Formula	Symmetry	Functional	Result	experiment
LiI	Fm-3m	rVV10	atomic volume 27.1 Å3/atom	volume 27.00 Å³/atom (diffraction)
Cr₂HgS₄	Fd-3m, #227	PBE0	computed band gap E_g 1.67 eV	optical gap 1.4 eV (optical absorption edge)
K₃NaSe₈Sn₃	P4/nbm, #125	vdW-DF2	atomic volume 33.6 Å3/atom	-
CsGdHgSe₃	Cmcm, #63	r²SCAN	atomic volume 32.3 Å3/atom	volume 31.44 Å³/atom (153 K, diffraction)